Simulation summary

Within GGA-PBE, CoAuIn2 in Cmmm (+3% biaxial strain in the (100) plane) is found to have a largest spin moment on one atom of 1.438 μB, an energy relative to the unstrained cell of 13.03 meV/atom and a mean in-plane stress, positive in tension of 3.570 GPa.
RhNiAl2 intermetallic in P4/mmm (under 4.5 GPa pressure) was studied in GGA-PBEsol, where its volume equals 12.3 Å³ per atom.
Within r²SCAN, L12 Pd3Au in Pm-3m (-2% equibiaxial strain in (110)) (remark: without LO-TO splitting) is found to have a top optical phonon of 211 cm⁻¹.
the zirconium titanium oxide ZrTi3O8 in C222 (ε = +3% along [001], all other strain components zero) was studied in GGA-PBEsol (remark: doubtful), where its hole mass (harmonic mean over directions) equals 2.502 m_e.
Within r²SCAN, Sr2IrVO6 in I4/m (+3% biaxial strain in the (110) plane) (remark: doubtful) is found to have an energy relative to the unstrained cell of 20.79 meV/atom.
Within GLLB-SC, the cadmium zinc telluride CdZn2Te3 in C222_1 is found to have a theoretical smallest direct gap of 1.658 eV.
monoclinic Ni3Se4 (+3% equibiaxial strain in (010)) was studied in GGA-PBE, where its density of states within about 0.2 eV of the Fermi level equals 0.632 states/eV per atom, its energy relative to the unstrained cell equals 11.00 meV/atom and its mean in-plane stress, positive in tension equals 3.340 GPa.
A 2D slab of Ga2Se2Te (with the lattice vectors of Sb2Se2Te) was studied in GGA-PBE (remark: doubtful), where its density of states within about 0.2 eV of the Fermi level equals 0.492 states/eV per atom.
Within GGA-PBE, Ga5P4As in I-4m2 is found to have an energy of formation of -0.40 eV per atom.
As measured, BP (F-43m) has a volume of 11.77 Å³/atom (diffraction). wurtzite BP was studied in GGA-PBEsol, where its volume equals 11.5 Å³ per atom.
When unstrained CuI (F-43m) is measured, the electron mass is 0.3 m_e (from emission band temperature shift, exciton-electron collision emission). Within r²SCAN, marshite (CuI) (under biaxial strain of -2.25% in the (111) plane, other dimensions fixed) is found to have a mean electron mass of 0.18 electron masses.
Within PBE+U, NdCoSeO6 in P-31c is found to have a lattice constant a of 4.939 Å and a lattice constant c of 10.25 Å.
MgGeN2 in P3m1 was studied in RPBE, where its lowest optical phonon at the zone centre (negative if imaginary) equals 156.4 cm⁻¹.
Within GGA-PBEsol, CoAgCu2 intermetallic in Pmm2 (under uniaxial strain of +0.8% in the [001] direction) is found to have a volume of 12.6 Å³ per atom.
A sheet of CdTiCl6 (+0.8% biaxial strain in its plane) was studied in HSE, where its electron affinity equals 5.38 eV.
Within GGA-PBE, the lanthanum aluminum scandium oxide LaAl2ScO6 in P3m1 is found to have a mean electron mass of 0.43 electron masses.
Pd6GeSi2 in P-6 (-3% equibiaxial strain in (0001)) was studied in GGA-PBEsol, where its energy relative to the unstrained cell equals 13.97 meV/atom and its mean in-plane stress, positive in tension equals -5.316 GPa.
the cadmium tin phosphide CdSnP2 in R3m (under uniaxial strain of -0.8% in the [1-100] direction) was studied in PET-MAD-S 1.6 (machine-learned potential), where its energy relative to the unstrained cell equals 0.317 meV/atom and its uniaxial stress, positive in tension equals -0.494 GPa.
In experiments on TiO2 (P42/mnm), the volume is 10.41 Å³/atom (diffraction). the titanium oxide TiO2 in P6_222 was studied in GFN1-xTB (tight binding), where its volume equals 17.0 Å³ per atom.
Within GGA-PBE, Co3PdSi8 in Cmmm is found to have a density of states within about 0.4 eV of the Fermi level of 0.280 states/eV per atom.
Bi4Sb2Te9 in C2/m (+3% equibiaxial strain in (001)) was studied in PET-OMat-S+D3(BJ) (machine-learned potential), where its energy relative to the unstrained cell equals 9.111 meV/atom and its mean in-plane stress, positive in tension equals 1.402 GPa.
Ge3Si3N8 in C2 (-3% uniaxial strain along [001]) was studied in GGA-PBEsol (remark: doubtful), where its hole mass (harmonic mean over directions) equals 1.323 m_e.
Within SevenNet-0 (machine-learned potential), MgZnBr4 in Cmmm is found to have a volume of 28.8 Å³ per atom.
Within vdW-DF-cx, Li4CaHgSn2 intermetallic in R-3m is found to have a volume of 20.3 Å³ per atom.